the SnGeSi(100) surface (C2/m) (6.2-Å-thick slab passivated with hydrogen) was studied in HSEsol, where its calculated energy gap equals 1.70 eV. Within DFT-PBEsol, Ag3NbTe3S (R3m) is found to have an electron effective mass m* of 1.03 m_e. Cd3Zn2S3Se2 (R3m) was studied in PET-MAD-S 1.6+D3(BJ) (machine-learned potential), where its formation energy equals -0.84 eV/atom. CuSnO2 (P4mm) was studied in DFT (LDA), where its formation energy equals -0.92 eV/atom. Within DFT-PBEsol, a neutral native O interstitial in cuprous oxide (Pn-3m) (supercell size: 24 atoms) is found to have a calculated energy separation between the highest filled and lowest empty states of 0.000 eV. A (100)-oriented surface of argutite (germanium dioxide) (6.7 Å slab) was studied in HSE06@PBE, where its ionization potential (IP) equals 9.78 eV. Experiment gives MgO (Fm-3m) an ionisation energy of 6.7 eV (MIES). the magnesium oxide(110) surface (Fm-3m) (14.9 Å slab) was studied in DFT-PBEsol, where its ionization potential (IP) equals 4.68 eV. the ZnAg3(0001) surface (P63/mmc) (4.6 Å slab) was studied in DFT-PBEsol, where its calculated energy gap equals 0.00 eV. When NiGe (Pnma) is measured, the volume is 13.40 Å³/atom (diffraction). Within DFT (r2SCAN), orthorhombic nickel germanide is found to have a volume per atom of 13.3 Å³/atom. In experiments on MgGeO3 (C2/c), the volume is 10.88 Å³/atom (293 K, diffraction). magnesium metagermanate (C2/m) was studied in DFT-PBEsol, where its volume per atom equals 11.0 Å³/atom. Ge3Hf3N8 (C2) was studied in PET-MAD-S 1.6+D3(BJ) (machine-learned potential), where its Hill shear modulus equals 39.76 GPa, its Hill-averaged Young's modulus equals 109.8 GPa, its largest normal-mode wavenumber at the simulation cell's Brillouin-zone center equals 866.1 cm⁻¹, its Voigt-Reuss-Hill Poisson ratio ν_VRH equals 0.381, its vL (polycrystal) equals 4.979 km s⁻¹ and its S-wave velocity of the polycrystalline material equals 2.180 km s⁻¹. the Ga2NAs(11-20) surface (P3m1) (5.4 Å slab) was studied in DFT-PBE, where its electron affinity χ equals 4.40 eV. Ti2SnSiO8 (I-4m2) was studied in PBE+U, where its volume per atom equals 11.4 Å³/atom. Within PET-OMAD-S (machine-learned potential), a neutral Mo monovacancy in A15 Mo3Al (Pm-3n) (32-atom supercell, Mo-rich conditions) is found to have an E_form of 3.36 eV. Within DFT-PBEsol, a thin (010)-oriented layer of titanium monosilicide (roughly 8 Å in thickness, outermost Ti sites occupied by Hf) is found to have a work function of 3.63 eV. Experiment gives undoped HfO2 (phase not stated) a band gap of 5.68 eV. A neutral H interstitial in HfO2 (Pca21) (24-atom cell) was studied in optB88-vdW, where its calculated largest energy gap near the Fermi level equals 4.246 eV and its calculated energy separation between the highest filled and lowest empty states equals 0.000 eV. Within DFT-PBE, the PtCo2Si6(001) surface (Immm) (11.4 Å slab) is found to have a work function of 4.89 eV. Within BLYP, 4H-Ag (P63/mmc) (remark: doubtful) is found to have an average DOS within approximately ±0.4 eV of the Fermi level of 0.281 states/eV per atom. the NiAs-type platinum monobismuthide(11-20) surface (8.7 Å slab) was studied in PET-OMat-S (machine-learned potential), where its surface energy equals 0.49 J/m^2. Within DFT (r2SCAN), In substituting for Pt in CdPtF6 (R-3) (1 in 4) is found to have a net spin magnetisation per cell of 1 μB and a maximum site-projected spin moment of 0.173 μB. GaAl4PAs4 (R3m) was studied in DFT (r2SCAN), where its formation energy equals -0.61 eV/atom. Within PET-MAD-S 1.6 (machine-learned potential), a neutral Al monovacancy in Ir3Al (Pm-3m) (32-atom supercell, Ir-rich conditions) is found to have an E_form of 2.65 eV. The (001) surface of SiGe (Pmma) (5.6 Å film, hydrogen-capped) was studied in vdW-DF2, where its electron affinity χ equals 3.54 eV. Within DFT (r2SCAN), Bi substituting for Nb (site 1 of 5) in TaNb5N6 (Cm) (1 in 15) is found to have an energy of substitution of 6.79 eV.